Computed values

- Hg<sub>6</sub>S<sub>4</sub>SeTe in P3m1, -2% uniaxial strain along [11-20]: PET-OMat-S (machine-learned potential) volume 29.0 Å³/atom
- Fe<sub>7</sub>Pt<sub>2</sub>Co<sub>5</sub> in P4/mmm: GGA-PBEsol volume 11.8 Å³/atom
- body-centered cubic tin, at 4.5 GPa: SCAN volume 24.8 Å³/atom; vs observed: Sn (I41/amd) at ambient pressure: volume 27.06 Å³/atom (298 K, diffraction)
- wurtzstannite Cu<sub>2</sub>HgGeS<sub>4</sub>: r²SCAN volume 19.9 Å³/atom; vs observed: Cu2HgGeS4 (I-42m): volume 19.84 Å³/atom (diffraction)
- Sn6Ge5Si5 in P3m1: GGA-PBEsol volume 26.0 Å³/atom
- Mn<sub>7</sub>Ni in Pmmm: SevenNet-0 (machine-learned potential) volume 10.8 Å³/atom
- Kr (krypton) in Fm-3m: rVV10 volume 42.3 Å³/atom
- Sc2InSe4Cl in C2/m: GGA-PBEsol volume 21.4 Å³/atom